Calculated properties

Calculations on ScCrRh4Al2 [P4/mmm] with r²SCAN + SOC yield a local orbital moment on Cr for spin quantisation along the c axis of 0.019 μB and a local orbital moment on Cr for spin quantisation along the a axis of 0.011 μB.

Calculations on electrons in LaMgB3O7 [Cmme] with HSE06 + SOC yield a Seebeck coefficient S at T = 600 K and doping concentration 1e+18 cm⁻³ of -743 μV/K, a Seebeck coefficient S at T = 600 K and doping concentration 1e+19 cm⁻³ of -544 μV/K, a Seebeck coefficient S at T = 600 K and doping concentration 1e+20 cm⁻³ of -347 μV/K and a Seebeck coefficient S at T = 600 K and doping concentration 1e+21 cm⁻³ of -156 μV/K.

Calculations on a-Al0.8Zr0.2O1.6 on top of 4H-SiC with r2SCAN (remark: a learned potential made the glass) yield a density ρ of the insulating film of 3.479 g/cm3 and a high-frequency dielectric constant of the insulator of 3.009.

With HSE06 + SOC, we obtain for n-type conduction in Bi4 S7 Sn1 [P-3m1] a maximum PF/τ at 300 K of 2.4 ×10¹⁰ W/(m K² s), a maximum PF/τ at 600 K of 5.1 ×10¹⁰ W/(m K² s) and a maximum PF/τ at 900 K of 8.7 ×10¹⁰ W/(m K² s).

With r²SCAN with HSE06 band edges, we obtain for barium-site promethium in As1 Ba1 F7 [P-1] (remark: 4f levels left out) an ε(-/+) − Ev of 4.19 eV and an Ec − ε(-/+) of 2.19 eV.

Calculations on Hf2InC MAX phase [P63/mmc] with r²SCAN + SOC (remark: The undoped crystal's own electrons and holes change the coefficient by 10 μV/K or more up to 10²¹ per cm³ at 300 K, up to 10²¹ at 600 K and up to 10²¹ at 900 K, and the second set's often at heavier doping and lower temperature too. Those values hang on the overlap, and on giving electrons and holes the same relaxation time. r2SCAN can close a real gap) yield an intrinsic Seebeck coefficient along the a axis at 600 K of 6 μV/K.

With BEEF-vdW, we obtain for filled skutterudite CeRu4P12 a total magnetic moment per atom of 0.0 μB/atom.

Calculations on Ba6AuP [P-31c] with r2SCAN yield a η of the EFG at Ba of 0.20, a zz component of the Au electric-field-gradient tensor in its principal axis system of -1.33 ×10²¹ V/m² and a η of the EFG at Au of 0.00.

Calculations on Mn1 Pt7 Sb2 [I4/mmm] with r²SCAN + SOC yield a local orbital moment on Mn for spin quantisation along the c axis of 0.034 μB, a local orbital moment on Sb for spin quantisation along the c axis of 0.001 μB, a local orbital moment on Mn for spin quantisation along the a axis of 0.025 μB and a local orbital moment on Sb for spin quantisation along the a axis of -0.003 μB.

With r2SCAN, we obtain for Pt1 Sn4 Sr1 [Cmcm] a zz component of the Pt electric-field-gradient tensor in its principal axis system of 5.21 ×10²¹ V/m² and a η of the EFG at Pt of 0.21.

With r2SCAN, we obtain for YCoIrGe2 [I-4m2] a zz component of the Ir electric-field-gradient tensor in its principal axis system of -3.48 ×10²¹ V/m², a η of the EFG at Ir of 0.02, an absolute value of eQV_zz/h at the iridium nucleus of 68.6 MHz and a frequency of the uppermost Ir NQR line of 34.3 MHz.

Calculations on monoclinic perovskite bismuth manganite [C2/c] with HSE06 yield a unit cell dimension a of 9.593 Å, a lattice parameter b of 5.662 Å, a lattice constant c of 9.899 Å and a β angle of 111.44 deg. Measurements on it find a = 9.569, b = 5.602, c = 9.879 Å (single crystal, 4.8 K, single-crystal X-ray diffraction, on the paper's own axes).

With r2SCAN, we obtain for the 193Ir Mössbauer parameters of IrO3 (iridium trioxide) [P6322] a quadrupole splitting (QS) at the Ir site of 1.56 mm/s, a zz component of the Ir electric-field-gradient tensor in its principal axis system of 10.1 ×10²¹ V/m² and a η of the EFG at Ir of 0.00.

Calculations on Hf2 Mn1 Pt1 [P4/mmm] with r2SCAN yield a zz component of the Hf electric-field-gradient tensor in its principal axis system of -2.98 ×10²¹ V/m², a η of the EFG at Hf of 0.97, an absolute value of eQV_zz/h at the hafnium nucleus of 243 MHz, a frequency of the uppermost Hf NQR line of 46.7 MHz and a zz component of the Mn electric-field-gradient tensor in its principal axis system of -0.14 ×10²¹ V/m².

Calculations on p-type transport in BaSb2F12 (barium hexafluoroantimonate) [P-1] with r²SCAN + SOC (remark: The holes are so heavy that they may hop rather than move in bands, which the calculation assumes) yield a maximum PF/τ at 600 K of 6.3 ×10¹⁰ W/(m K² s) and a maximum PF/τ at 900 K of 6.0 ×10¹⁰ W/(m K² s).

With r2SCAN, we obtain for amorphous Al0.7Si0.3O0.37N0.86 on GaN (remark: a learned potential made the glass) a density ρ of the insulating film of 2.993 g/cm3 and a high-frequency dielectric constant of the insulator of 3.777.

With r²SCAN+rVV10, we obtain for the 197Au Mössbauer parameters of Au2 Ba1 In1 S4 [I222] a quadrupole splitting (QS) at the Au site of -3.04 mm/s, a zz component of the Au electric-field-gradient tensor in its principal axis system of -28.6 ×10²¹ V/m² and a η of the EFG at Au of 0.16.

Calculations on p-type transport in Mg5 Sb4 Sr1 [P-3m1] with r²SCAN + SOC (remark: The undoped crystal's own electrons and holes change the coefficient by 10 μV/K or more up to 10¹⁸ per cm³ at 600 K and up to 10¹⁹ at 900 K, and the second set's often at heavier doping and lower temperature too. Those values hang on the gap, and on giving electrons and holes the same relaxation time. r2SCAN usually makes a gap too narrow. HSE06 gives these bands a gap of 0.71 eV) yield a maximum PF/τ at 600 K of 9.9 ×10¹⁰ W/(m K² s) and a maximum PF/τ at 900 K of 18 ×10¹⁰ W/(m K² s).

With r²SCAN + SOC, we obtain for F6 Li1 Rh1 [R-3] a magnetic anisotropy energy density of 1.50 MJ/m³ and a magnetocrystalline anisotropy energy of 0.90 meV per magnetic atom.

Calculations on Co5 Ge3 Mn1 [P63/mcm] with r²SCAN + SOC yield a magnetic anisotropy energy density of 0.74 MJ/m³, a magnetocrystalline anisotropy energy of 0.082 meV per magnetic atom, an anisotropy field of 3.2 T, a hardness parameter κ of 1.66 and a theoretical limit of the magnetic energy product (BH)_max of 67 kJ/m³.

With r²SCAN+rVV10, we obtain for La6Ir2AuTe3 [C2/m] a zz component of the Ir electric-field-gradient tensor in its principal axis system of -6.70 ×10²¹ V/m², a η of the EFG at Ir of 0.45, an absolute value of eQV_zz/h at the iridium nucleus of 132 MHz, a frequency of the uppermost Ir NQR line of 68.3 MHz, a zz component of the Au electric-field-gradient tensor in its principal axis system of 6.18 ×10²¹ V/m² and a η of the EFG at Au of 0.55.

Calculations on a neutral Mg vacancy in MgSb2O4 [P42/mbc] (Mg-rich) with r2SCAN (remark: ends as Sb on Mg's site beside a vacancy of Sb) yield an energy of formation of 6.5 eV.

Calculations on Rb2KOsO4 [I4/mmm] with r2SCAN yield a zz component of the Os electric-field-gradient tensor in its principal axis system of 64.4 ×10²¹ V/m², a η of the EFG at Os of 0.41, an absolute value of eQV_zz/h at the osmium nucleus of 1339 MHz and a frequency of the uppermost Os NQR line of 688 MHz.

With r2SCAN, we obtain for Co1 Ge1 Ho1 [Pnma] a Curie–Weiss temperature excluding 4f moments of -172 K.

With r2SCAN, we obtain for Fe2 O5 Pd1 [C2/c] an AFM ordering temperature (TN) of 412 K and a magnon velocity (minimum) of 7.9 km/s.

Calculations on Si on Al's site in monoclinic AlNbO4 [C2/m] with r²SCAN with HSE06 band edges (remark: further charges may be stable) yield an Ec − ε(0/+) of 0.61 eV.

With r2SCAN, we obtain for B2 Na1 Pt6 Sr1 [P6/mmm] an absolute value of eQV_zz/h at the boron nucleus of 0.133 MHz and a frequency of the uppermost B NQR line of 0.066 MHz.

Calculations on tetragonal AlInAs2(001) [zincblende (100)] deposited on tetragonal BaHfN2(001) with r²SCAN+rVV10 yield a work of separation per unit area of 1.59 J m⁻², a shortest interatomic distance across the interface of 1.86 Å and an interfacial dipole of 3.32 eV.

With r2SCAN, we obtain for Ag1 As2 La2 Mn1 O2 [P-4m2] an As c-axis RMS displacement at 298 K of 0.101 Å, a u_rms of As perpendicular to c at 298 K of 0.102 Å, an O c-axis RMS displacement at 298 K of 0.102 Å and a u_rms of O perpendicular to c at 298 K of 0.080 Å.

With HSE06, we obtain for Bi1 Ca1 F6 [R-3] a max abs(m) in Bi atomic spheres of 0.16 μB and a max abs(m) in F atomic spheres of 0.12 μB.

With r2SCAN, we obtain for Ir1 Nb1 Ta6 [Cmmm] a zz component of the Ir electric-field-gradient tensor in its principal axis system of 2.07 ×10²¹ V/m² and a η of the EFG at Ir of 0.37.

Calculations on Au1 Ba1 Se1 Te2 Y1 [Cmcm] with HSE06 + SOC yield an intrinsic Seebeck coefficient along the a axis at 900 K of -8 μV/K.